Crystal & Space group & System & lab value & Method & Remark & Result \\
\hline
Mn1 Mo7 & No. 123 & +1.6% biaxial strain in the (100) plane & - & DFT (PBEsol) & - & atomic volume 15.1 Å^3/atom \\
Al3 Pt1 Ti2 & No. 65 & - & - & r2SCAN meta-GGA & - & atomic volume 15.3 Å^3/atom \\
Ge2SnTe4 & C2/m & -2.4% biaxial strain in the (001) plane & - & DFT (PBEsol) & - & N(E) within ~0.2 eV of EF 0.370 states/eV per atom; strain energy 7.659 meV per atom; mean in-plane stress (negative in compression) -1.723 GPa \\
Ac1 Cs1 Te2 & No. 194 & - & - & r2SCAN meta-GGA & - & CBM effective mass 0.51 m_0 \\
Fe3 Ta2 V1 & No. 166 & +1.5% biaxial strain in the (0001) plane & - & DFT (PBEsol) & - & atomic volume 13.1 Å^3/atom \\
Al2 Se4 Zn1 & No. 166 & +3% biaxial strain in the (0001) plane, other dimensions held & unstrained Al2 Se4 Zn1 (I-4): band gap 3.5 eV (single crystal, 298 K) & DD-r2SCANH & - & theoretical direct band gap 2.430 eV \\
Ta2HfS2Se4 & P3m1 & - & - & r2SCAN+D3(BJ) & - & N(E) within ~0.2 eV of EF 0.570 states/eV per atom \\
C1 Ca2 Ni6 Sn1 & No. 166 & +2.4% biaxial strain in the (0001) plane, other dimensions held & - & SevenNet-0 (machine-learned potential) & - & strain energy 10.73 meV per atom; mean in-plane stress (negative in compression) 4.346 GPa \\
Zr2TiCu3 & P4/mmm & - & - & HSE12s & - & N(E) within ~0.2 eV of EF 0.417 states/eV per atom; spin polarisation in the vicinity of the Fermi level -10.90 %; largest single-site spin moment (m_max) 1.129 μ_B \\
LiTiPtGa & P-43m & - & - & DFT (PBEsol) & - & N(E) within ~0.4 eV of EF 0.429 states/eV per atom; relative energy E_rel (reference: F-43m ordering) 250.3 meV per atom \\
Ga4 Ge1 Pb4 S12 & No. 114 & - & - & PET-OMAD-S (machine-learned potential) & without LO-TO splitting & maximum zone-center phonon frequency (no LO-TO splitting) 396 1/cm \\
C1 Ga1 Ti2 & No. 160 & - & - & r2SCAN meta-GGA & - & density 5.402 g cm⁻³; average nearest-neighbor distance 2.284 angstrom; unit cell dimension a 3.059 angstrom; lattice parameter c 20.20 angstrom; ⟨d⟩ from the Ti site to its 3 NNs 2.105 angstrom \\
Mg2Pb2SnSe5 & I4/mmm & at 4 GPa & - & r2SCAN meta-GGA & - & atomic volume 24.2 Å^3/atom \\
C3 Ga5 N1 & No. 186 & on the lattice of Al5C3N & - & r2SCAN meta-GGA & - & elastic tensor component C33 436.3 GPa; elastic tensor component C44 102.9 GPa; VRH Poisson's ratio 0.275; longitudinal acoustic velocity (polycrystalline average) 7.629 km/s; speed of sound (shear waves, polycrystal) 4.250 km/s; θD from elastic constants 628.6 K \\
Sb2S2Se & R3m & - & Sb2S2Se (alloy, Pnma): band gap 1.42 eV (film, optical transmission) & DFT-LDA & - & theoretical electronic band gap 0.33 eV \\
La3 Nb1 O7 & No. 63 & +0.8% uniaxial strain along [010] & La3 Nb1 O7 (Cmcm): a = 11.167, b = 7.629, c = 7.753 Å (diffraction, on the paper's own axes) & HSE06 hybrid DFT & - & unit cell dimension a 11.10 angstrom; unit cell dimension b 7.633 angstrom; lattice parameter c 7.761 angstrom; density 6.281 g cm⁻³; average nearest-neighbor distance 2.153 angstrom; minimum first-shell coordination distance d_min of Nb 1.982 angstrom \\
In1 La1 S2 & No. 166 & -1.5% biaxial strain in the (0001) plane & - & TASK & - & theoretical electronic band gap 2.54 eV \\
rutile VO2 & - & -3% uniaxial strain along [110] & - & DFT (PBEsol) & - & N(E) within ~0.2 eV of EF 0.504 states/eV per atom; spin polarisation in the vicinity of the Fermi level 90.53 %; largest single-site spin moment (m_max) 1.046 μ_B; strain energy 13.97 meV per atom; longitudinal stress in uniaxial tension (+) or compression (−) -15.35 GPa \\
Al5 As2 P3 & No. 5 & - & - & DFT (PBEsol) & - & atomic volume 21.4 Å^3/atom \\
NaRhF6 & R-3 & - & - & r2SCAN meta-GGA & - & spin polarisation in the vicinity of the Fermi level -100 %; largest single-site spin moment (m_max) 1.231 μ_B \\
Ba1 O3 P1 & No. 225 & - & - & HSE06 hybrid DFT & - & density 6.121 g cm⁻³; average nearest-neighbor distance 2.000 angstrom; unit cell dimension a 7.772 angstrom; ⟨d⟩ from the P site to its 6 NNs 1.943 angstrom \\
H1 I1 Na2 & No. 123 & - & - & PBEsol+D3 & - & bulk modulus K 20 GPa \\
Hg1 Li1 Rb1 Se2 & No. 119 & - & - & DFT (PBEsol) & - & density 5.719 g cm⁻³; average nearest-neighbor distance 2.865 angstrom; unit cell dimension a 4.306 angstrom; lattice parameter c 14.13 angstrom; ⟨d⟩ from the Hg site to its 4 NNs 2.679 angstrom \\
Ga2 S1 Se1 & - & nanosheet & - & DFT (PBEsol) & doubtful & CBM effective mass 0.19 m_0 \\